Computed values

AgMnCr4S8 in F-43m, no. 216 was studied in r²SCAN, where its normalized volume derivative of the magnetic moment, (V/M)(dM/dV) equals 0.43 and its inverse volume compressibility equals 89.2 GPa.
Within r²SCAN, VRuB in P-62m, no. 189 is found to have a normalized volume derivative of the magnetic moment, (V/M)(dM/dV) of 4.01 and an inverse volume compressibility of 294 GPa.
Within r²SCAN, SrPtAsO6 in P312 is found to have a normalized volume derivative of the magnetic moment, (V/M)(dM/dV) of 0.07 and an inverse volume compressibility of 106 GPa.
Within r²SCAN, V2Ir3Al in P4/mmm, no. 123 is found to have a normalized volume derivative of the magnetic moment, (V/M)(dM/dV) of 6.00 and an inverse volume compressibility of 257 GPa.
Within r²SCAN, La9ScSn2 in P4/mmm, no. 123 is found to have a normalized volume derivative of the magnetic moment, (V/M)(dM/dV) of 6.43 and an inverse volume compressibility of 35.0 GPa.
Within r²SCAN, MnIr5Al4 in P4/mmm, no. 123 is found to have a normalized volume derivative of the magnetic moment, (V/M)(dM/dV) of 0.34 and an inverse volume compressibility of 241 GPa.
YSc2Ni in Pnma, no. 62 was studied in r²SCAN, where its normalized volume derivative of the magnetic moment, (V/M)(dM/dV) equals 0.47 and its inverse volume compressibility equals 62.9 GPa.
Within r²SCAN, Sr3Rh4Zn2 in C2/m is found to have a normalized volume derivative of the magnetic moment, (V/M)(dM/dV) of 6.51 and an inverse volume compressibility of 72.4 GPa.
Within r²SCAN, Na5(CN2)3 in Im-3m is found to have a normalized volume derivative of the magnetic moment, (V/M)(dM/dV) of 0.08 and an inverse volume compressibility of 49.0 GPa.
Within r²SCAN, VCoRuZn in F-43m, no. 216 is found to have a normalized volume derivative of the magnetic moment, (V/M)(dM/dV) of 8.42 and an inverse volume compressibility of 208 GPa.
SrY2MnN4 in Cmcm, no. 63 was studied in r²SCAN, where its normalized volume derivative of the magnetic moment, (V/M)(dM/dV) equals 0.47 and its inverse volume compressibility equals 132 GPa.
Within r²SCAN, Ti5CoPd4 in Pmm2, no. 25 is found to have a normalized volume derivative of the magnetic moment, (V/M)(dM/dV) of 1.28 and an inverse volume compressibility of 154 GPa.
Y8Mg in Fmmm, no. 69 was studied in r²SCAN, where its normalized volume derivative of the magnetic moment, (V/M)(dM/dV) equals 0.68 and its inverse volume compressibility equals 38.3 GPa.
MoNi6Au in P4/mmm, no. 123 was studied in r²SCAN, where its normalized volume derivative of the magnetic moment, (V/M)(dM/dV) equals 15.0 and its inverse volume compressibility equals 222 GPa.
cerium(III) nitride (CeN) in Fm-3m, no. 225 was studied in r²SCAN, where its normalized volume derivative of the magnetic moment, (V/M)(dM/dV) equals 2.62 and its inverse volume compressibility equals 123 GPa. Measurements on it find a bulk modulus of 135.2 GPa (powder, angle-dispersive synchrotron XRD in diamond anvil cell).
Ti5IrZn2 in I4/mmm was studied in r²SCAN, where its normalized volume derivative of the magnetic moment, (V/M)(dM/dV) equals 1.45 and its inverse volume compressibility equals 143 GPa.
Within r²SCAN, CuSc4N3 in P63/mmc is found to have a normalized volume derivative of the magnetic moment, (V/M)(dM/dV) of 0.53 and an inverse volume compressibility of 147 GPa.
Within r²SCAN, ZrCoNiZn in F-43m, no. 216 is found to have a normalized volume derivative of the magnetic moment, (V/M)(dM/dV) of 1.35 and an inverse volume compressibility of 151 GPa.
Within r²SCAN, CoIr5Al4 in P4/mmm, no. 123 is found to have a normalized volume derivative of the magnetic moment, (V/M)(dM/dV) of 0.31 and an inverse volume compressibility of 251 GPa.
Within r²SCAN, Ti3CuGa2 in P4/mmm, no. 123 is found to have a normalized volume derivative of the magnetic moment, (V/M)(dM/dV) of 1.24 and an inverse volume compressibility of 128 GPa.
Within r²SCAN, Cr4MnAl in P4/mmm is found to have a normalized volume derivative of the magnetic moment, (V/M)(dM/dV) of 1.63 and an inverse volume compressibility of 78.3 GPa.
Y2Ta2GeSi in P4mm, no. 99 was studied in r²SCAN, where its normalized volume derivative of the magnetic moment, (V/M)(dM/dV) equals 0.35 and its inverse volume compressibility equals 112 GPa.
Within r²SCAN, Mn2GaGe in I4mm, no. 107 is found to have a normalized volume derivative of the magnetic moment, (V/M)(dM/dV) of 1.02 and an inverse volume compressibility of 70.7 GPa.
Within r2SCAN+rVV10, C4H14CoN2O6P2 in C2/c, no. 15 is found to have a normalized volume derivative of the magnetic moment, (V/M)(dM/dV) of 0.01 and an inverse volume compressibility of 21.0 GPa.